First-principles data

lithium indium double tungstate (C2/c, #15), +1.5% shear, axes [100] and [010]
functional: HSE06@PBE
calculated VBM–CBM gap: 4.90 eV

Sr2VNbO6 (P4/mmm, #123)
functional: PBE
calculated VBM–CBM gap: 0.00 eV

Nb2AsP (Imm2, #44)
functional: SCAN
calculated VBM–CBM gap: 0.00 eV

tetragonal lead(II) titanate
functional: GW (G0W0@PBE)
calculated VBM–CBM gap: 3.53 eV

galena (lead monosulfide) (Fm-3m, #225)
functional: revTPSS
calculated VBM–CBM gap: 0.36 eV
lab value: band gap = 0.41 eV (bulk)

Cs2AgYCl6 (Fm-3m, #225)
functional: HSE03
calculated VBM–CBM gap: 5.18 eV

InGaPSb (R3m), -0.75% biaxial strain in the (0001) plane
functional: WC
calculated VBM–CBM gap: 0.00 eV

In4AlP5 (Cm, #8), -0.75% strain applied along the [010] axis
functional: PBEsol+D3(BJ)
calculated VBM–CBM gap: 1.13 eV
lab value: Al0.2In0.8P (P63mc): band gap = 1.8 eV (nanostructure, 300 K, broad cathodoluminescence peak assigned to the shell)